First-principles data

In experiments on unstrained MnPt3 (Cu3Au type, Pm-3m), the saturation moment per atom is 1.03 μB (77 K). Within DFT (PBE), cubic MnPt3 (No. 221) (in the unit cell of MnCo3) is found to have a total magnetic moment per atom of 0.88 Bohr magnetons per atom.

orthorhombic CoPt2Ni2 (No. 44) was studied in r2SCAN+rVV10, where its average DOS within approximately ±0.2 eV of the Fermi level equals 0.930 states/eV per atom, its spin polarization around the Fermi energy equals -66.74 % and its largest single-site spin moment (m_max) equals 2.084 μ_B.

Within MACE-MPA-0 (machine-learned potential), orthorhombic ordered Ba0.5Ca0.5ZrO3 (No. 25) is found to have a lowest optical phonon frequency at Γ (imaginary shown as negative) of 84.01 1/cm.

orthorhombic PtNiCu2Al4 (No. 47) (-2% biaxial strain parallel to (001)) was studied in DFT (PBE), where its lattice constant a equals 2.944 Å, its lattice constant b equals 5.808 Å, its c equals 6.202 Å, its theoretical density equals 7.654 g/cm3, its mean nearest-neighbour distance equals 2.558 Å and its distance from aluminum to the closest atom in its first coordination shell equals 2.531 Å.

trigonal ordered Hf0.5Ti0.5S2 (No. 164) (+2.4% strain applied along the [0001] axis) was studied in r2SCAN+rVV10 (remark: without LO-TO splitting), where its ω_max(Γ) equals 367 1/cm.

Within BLYP, trigonal CoNiGe (No. 156) (in the unit cell of PdNiGe) is found to have an average DOS within approximately ±0.2 eV of the Fermi level of 0.962 states/eV per atom, a spin polarization around the Fermi energy of -39.57 % and a largest single-site spin moment (m_max) of 1.250 μ_B.

Within PET-OMAD-S (machine-learned potential), orthorhombic BaPbO3 (-0.5% strain applied along the [100] axis) is found to have a total energy per atom referenced to zero strain of 0.177 meV/atom and an applied uniaxial stress (σ > 0 for tension) of -0.710 GPa.

Within PET-OMat-S (machine-learned potential), AlIn3Sb4 (P-43m) is found to have a volume per atom of 34.8 Å3/atom.

Within HSE06@PBE, LaYGa2O6 (P4/mmm) (at 12 GPa) is found to have a calculated band gap E_g of 4.85 eV.

In the lab, S (Fddd) shows a volume of 25.52 Å³/atom (diffraction). trigonal S (No. 152) was studied in DFT-LDA (remark: doubtful: it relaxed to a cell whose proportions differ from the given one's by over 8%), where its volume per atom equals 20.9 Å3/atom.

NaMnVF6 (P42nm) was studied in MACE-MPA-0 (machine-learned potential), where its lowest optical phonon frequency at Γ (imaginary shown as negative) equals 66.79 1/cm.

hexagonal Na2SrSnO4 (No. 187) (under uniaxial strain of +1.6% in the [0001] direction, other dimensions fixed) was studied in GW (G₀W₀@PBE), where its calculated band gap E_g equals 1.93 eV.